| Compound | Symmetry | Case | Method | Volume [Å³ per atom] | experiment |
|---|---|---|---|---|---|
| CoNiSi$_4$ | R$\bar{3}$m | (10$\bar{1}$0) in-plane biaxial strain of -2% | CHGNet 0.3.0 (machine-learned potential) | 13 | - |
| KNO3 | R32 | - | DFT (LDA) | 16 | KNO3 (R3m): volume 15.53 Å³/atom (298 K, diffraction) |
| AlB2-type tungsten diboride | P6/mmm | - | DFT-r2SCAN | 9 | volume 8.03 Å³/atom (diffraction) |
| ordered Hf$_{0.25}$Zr$_{0.5}$Ti$_{0.25}$S$_2$ | I$\bar{4}$2m | - | DFT-PBEsol | 20 | - |
| Ni$_{12}$LiAl$_3$ | P4/mmm | - | DFT-PBE | 11 | - |
| NbWO$_5$ | I4mm | at p = 6 GPa | DFT-PBEsol | 18 | - |
| ordered InP$_{0.375}$As$_{0.625}$ | Pm | ordered Pm structure with 46% unlike-atom pairs | DFT-r2SCAN | 27 | - |
| WTiSSe$_3$ | P3m1 | - | GFN1-xTB (tight binding) | 18 | - |
| Bi2TiWO8 | C2 | +1.2% uniaxial strain along [010] | DFT-PBE | 13 | - |
| CaMnSO2 | P4/mmm | at 6 GPa | DFT (LDA) | 12 | - |
| Hg$_2$ZnTe$_3$ | C2 | - | DFT-PBE | 32 | - |
| WReS$_2$Se$_2$ | P3m1 | - | r²SCAN+D3(BJ) | 19 | - |